Computed values

With vdW-DF-cx, we obtain for ZrSnGe2O8 (space group P-1) a mean atomic volume of 10.3 Å³/atom.
Experimentally, SiO2 (P41212) has a volume of 14.36 Å³/atom (301 K, diffraction). Calculations on α-cristobalite SiO2 (space group P41212) with non-SCC DFTB (tight binding) yield a mean atomic volume of 13.5 Å³/atom.
Calculations on HfThSi2O8 (space group I-4m2, No. 119) with MACE-MPA-0 (machine-learned potential) yield a mean atomic volume of 12.4 Å³/atom.
Calculations on ordered AlAs0.5P0.5 (space group P-4m2, No. 115) with r2SCAN+D3(BJ) yield a mean atomic volume of 21.4 Å³/atom.